formula & symmetry & case & theory & remark & top zone-centre optical mode [1/cm] & lab value \\
\hline
L12 PtPd3 & Pm-3m, cubic & - & r2SCAN & without LO-TO splitting & 217 & - \\
Zn2GaAl & C2/m, monoclinic & - & HSE06 & without LO-TO splitting & 250 & - \\
YFI2 & P63/mmc, hexagonal & - & PET-MAD-S 1.6+D3(BJ) (machine-learned potential) & without LO-TO splitting & 308 & - \\
BaNi3 & R-3m, rhombohedral & - & r2SCAN & without LO-TO splitting & 264 & - \\
InGa2AlAs4 & I-4, tetragonal & - & r2SCAN & without LO-TO splitting & 345 & - \\
TaRuCu4 & F-43m, cubic & - & MACE-MPA-0 (machine-learned potential) & without LO-TO splitting & 318 & - \\
RhTeS2 & C2/m & - & N12 & without LO-TO splitting & 356 & - \\
Ti2WCu6 & P6/mmm, hexagonal & - & EAM (force field) & without LO-TO splitting & 257 & - \\
MgBi4O8 & P-1 & - & PBEsol & without LO-TO splitting & 526 & - \\
GaB3N3As & P3m1, trigonal & - & PET-OMAD-S (machine-learned potential) & without LO-TO splitting & 1083 & - \\
Ta3Ni & Pm-3n & on the lattice of Ta3Pd & PBEsol & without LO-TO splitting & 253 & - \\
2H-niobium(IV) sulfide & - & +4.5% shear strain between [1-100] and [0001] & GFN1-xTB (tight binding) & without LO-TO splitting & 353 & unstrained NbS2 (3-layer polytype, R3m): highest zone-centre phonon 450 cm⁻¹ (Raman spectroscopy) \\
Mg3SnS4 & P4/mmm, tetragonal & - & HSE06 & without LO-TO splitting & 318 & - \\
ReCu4In & F-43m & - & PBEsol & without LO-TO splitting & 364 & - \\
LaPbSbO6 & P312, trigonal & - & PET-MAD-S 1.6 (machine-learned potential) & without LO-TO splitting & 656 & - \\
Mg3Y6Al2In & Immm & - & r2SCAN & without LO-TO splitting & 253 & - \\
Mn3Mo & Immm, orthorhombic & - & r2SCAN & doubtful; without LO-TO splitting & 257 & - \\
LaCuS2 & P3m1, trigonal & +2.25% shear strain between [0001] and [1-100] & MACE-MPA-0 (machine-learned potential) & without LO-TO splitting & 311 & - \\
MgIn3O & Pm-3m & - & MACE-MPA-0 (machine-learned potential) & without LO-TO splitting & 219 & - \\
Ir2Cu2Pd & R-3m, rhombohedral & - & HSE06 & without LO-TO splitting & 237 & - \\
Zn2GeTe4 & I-42m, tetragonal & +0.75% uniaxial strain along [100] & HSE06 & without LO-TO splitting & 234 & - \\
Zn2SnTe2Se2 & P2, monoclinic & at 2 GPa & N12 & without LO-TO splitting & 220 & - \\
BaRh2Sn & R-3m, rhombohedral & +1.5% uniaxial strain along [0001] & PET-OMAD-S (machine-learned potential) & without LO-TO splitting & 219 & - \\
stannite-type Ag2ZnGeSe4 & - & - & PET-OMat-S (machine-learned potential) & without LO-TO splitting & 252 & - \\